DFT results

When Ta2W [No. 139] is calculated with EAM (force field), the mean atomic volume is 17.2 Å³ per atom.

When La6AlPb [P4/mmm] is calculated with PET-OMat-S (machine-learned potential), the mean atomic volume is 31.9 Å³ per atom.

When AlGa2P3 [No. 119] is calculated with rSCAN, the mean atomic volume is 20.3 Å³ per atom.

When Ge3C [P63mc] is calculated with GGA-PBEsol, the mean atomic volume is 17.1 Å³ per atom.

When CuNi [No. 221] is calculated with MACE-MPA-0 (machine-learned potential), the mean atomic volume is 11.5 Å³ per atom.

We ran CHGNet 0.3.0 (machine-learned potential) on Ba2S6TiV [No. 164] (-0.75% biaxial strain in the (11-20) plane) and found that its mean atomic volume is 22.6 Å³ per atom.

When OsRu3Sb8 [No. 12] is calculated with PET-OMat-S (machine-learned potential), the mean atomic volume is 21.9 Å³ per atom.

We ran SevenNet-l3i5 (machine-learned potential) on Ge7Ni7PdSi [No. 6] (+1.6% biaxial strain in the (001) plane) and found that its mean atomic volume is 13.9 Å³ per atom.

When manganese diboride (MnB2) [No. 191] (at 5 GPa) is calculated with GGA-PBEsol, the mean atomic volume is 7.3 Å³ per atom. Measurements on MnB2 (P6/mmm) at ambient pressure find a volume of 7.92 Å³/atom (diffraction).

We ran SevenNet-l3i5 (machine-learned potential) on Pb3Sn5 [No. 21] and found that its mean atomic volume is 30.4 Å³ per atom.

We ran LAK on CdNSbSi [No. 156] and found that its mean atomic volume is 22.2 Å³ per atom.

We ran PET-OMat-S (machine-learned potential) on ordered Ge0.125Si0.875 [No. 38] (at 1.5 GPa) and found that its mean atomic volume is 20.4 Å³ per atom.

We ran LDA on zinc-blende Sn0.5Ge0.5 and found that its mean atomic volume is 28.3 Å³ per atom.

When La2O6RuTi [No. 225] is calculated with PET-OMat-S (machine-learned potential), the mean atomic volume is 12.4 Å³ per atom.

We ran MACE-MPA-0 (machine-learned potential) on HgMg2SeTe2 [No. 119] and found that its mean atomic volume is 32.9 Å³ per atom.

We ran GGA-PBE on calcium carbonate (CaCO3) [No. 160] and found that its mean atomic volume is 11.9 Å³ per atom. In the lab, CaCO3 (R-3c) shows a volume of 12.27 Å³/atom (diffraction).